DFT results

compound, symmetry, system, measured, method, remark, result
Zr2Co2Al, Immm, "(100) surface, 6.0 Å film", -, HSE12s, -, electronic density of states near the Fermi level (within about 0.2 eV) 0.884 states/eV per atom
Rb2TcBr2I4 (001) surface, C2/m, film thickness 18.9 Å, -, DFT-LDA, -, electronic density of states near the Fermi level (within about 0.2 eV) 1.353 states/eV per atom
RbLiRhF6, P312, -, -, r2SCAN+rVV10, doubtful, electron effective mass 7.04 m₀
PdPtSn, P31m, "Pt_Sn^{0} center (next to 6 Pd and 3 Pt), 27-atom supercell, referenced to the pure elements", -, PET-OMat-S (machine-learned potential), -, formation energy E_f 1.68 eV
TiPt6Ga, P4/mmm, "Ga_Pt^{0} center (next to 2 Ga, 8 Pt and 2 Ti), 32 atoms per supercell", -, rev-vdW-DF2, -, electronic density of states near the Fermi level (within about 0.4 eV) 0.372 states/eV per atom
Mn2Fe2Co3 (100) surface, Imm2, film thickness 3.6 Å, -, DFT (PBEsol), doubtful, electronic density of states near the Fermi level (within about 0.2 eV) 1.208 states/eV per atom; near-E_F spin polarization -34.52 %; largest atomic spin magnetic moment 3.584 Bohr magnetons
Ca2MgO3, Immm, "P_O center (site 2 of 2), on 1 of 15 sublattice sites", -, DFT-LDA, doubtful: it includes the strain energy of another functional's geometry, substitution energy E_sub 7.85 eV
IrSn2 (311) surface, Fm-3m, film thickness 7.7 Å, -, HSE06 hybrid DFT, doubtful: it includes the strain energy of another functional's geometry, surface energy per unit area 1.30 J/m^2
Ca2InBi5, I4/mmm, "Ca_Bi^{0} center (next to 6 Bi, 4 Ca and 2 In), 32 atoms per supercell", -, HSE06 hybrid DFT, -, electronic density of states near the Fermi level (within about 0.4 eV) 0.444 states/eV per atom
GeSi7, R-3m, "B_Si center (next to 6 Si), on 1 of 28 sublattice sites", -, DFT-LDA, -, electronic density of states near the Fermi level (within about 0.4 eV) 0.471 states/eV per atom
LaGe5, Immm, -, "a = 4.029, b = 6.307, c = 9.978 Å (single crystal, single-crystal X-ray diffraction, on the paper's own axes)", r2SCAN meta-GGA, -, cell parameter a 3.986 Å; b-axis length 6.330 Å; length of lattice vector c 10.07 Å
Sc2Ga2GeO8, C2/m, -, -, r2SCAN meta-GGA, -, cell parameter a 11.44 Å; b-axis length 3.006 Å; length of lattice vector c 9.906 Å
MoSi2-type Au2Al, -, "Zn_Al center, on 1 of 16 sublattice sites", -, AM05, -, electronic density of states near the Fermi level (within about 0.4 eV) 0.252 states/eV per atom
HgZnTe2 (110) surface, I-42d, film thickness 13.4 Å, -, Stillinger-Weber (force field), -, surface energy per unit area 0.56 J/m^2
Cd3Zn2S4Te, Imm2, "neutral Te-on-Zn antisite (next to 4 S), 30-atom cell", -, DFT (PBEsol), -, computed maximum bandgap in the neighbourhood of the Fermi energy 0.567 eV; computed energy of the lowest unoccupied state relative to the highest occupied state 0.567 eV
Ba3SrBi2S, Immm, -, -, DFT-LDA, -, E_form -1.29 eV/atom
USb2O6, C2/m, "nanosheet, 1 ML", -, r2SCAN+D3(BJ), -, average nearest-neighbor distance 1.919 Å; thickness between the outermost atoms 3.197 Å; cell parameter a 4.011 Å; b-axis length 13.32 Å
Ta4Nb2MoWCo4, Amm2, -, -, HSE06 hybrid DFT, -, computed electronic band gap 0.00 eV
Mg2Y2Cu, C2/c, "Va_Mg^{0} center, 30 atoms per supercell", -, DFT-LDA, -, electronic density of states near the Fermi level (within about 0.4 eV) 0.887 states/eV per atom
SrCuBiSe3, P2_1/m, -, -, optB88-vdW, doubtful, hole effective mass (harmonic mean over directions) 1.222 m₀
PtSi2 (100) surface, Pnnm, film thickness 11.3 Å, -, r2SCAN+SOC, -, surface energy per unit area 2.04 J/m^2
BaMnAs2O8 (100) surface, C2/m, film thickness 8.1 Å, -, HISS, not the ground state, IP 8.09 eV
A15 tungsten (311) surface, -, film thickness 4.4 Å, "W (bcc, Im-3m): mean surface energy 2.8 J/m²", r2SCAN+SOC, doubtful: it includes the strain energy of another functional's geometry, surface energy per unit area 3.72 J/m^2
Bi2Sb4SeTe8, C2/m, "nanosheet, 2-layer", -, HSE06+D3(BJ), -, computed electronic band gap 0.77 eV
HfZr4PtS12, C2/m, -, -, rev-vdW-DF2, -, electron effective mass 0.70 m₀
BaSrY2F10, C2/m, -, -, DFT (PBEsol), -, electron effective mass 0.63 m₀
Sc4BBrCl4, C2/m, -, -, DFT (PBEsol), -, elastic-constant Debye temperature T_D 343.0 K
NbPt2Pd6, C2/m, -, -, r2SCAN+D3(BJ), -, volume per atom 14.9 Å^3/atom
Mo2S3Se, Pmc21, "sheet, 1 layer", -, HSE06+D3, doubtful, CBM depth below vacuum 4.14 eV
VNbO4 (100) surface, Cmm2, film thickness 6.6 Å, -, GAM, doubtful: so small a gap may close between the k-points, computed electronic band gap 0.02 eV
CaSnF6 (001) surface, Fm-3m, film thickness 4.2 Å, -, r2SCAN meta-GGA, -, surface energy per unit area 0.39 J/m^2
GeSi3 (100) surface, Pmmn, "hydrogen-terminated film, 9.7 Å thick", -, HSE06 hybrid DFT, -, computed electronic band gap 1.66 eV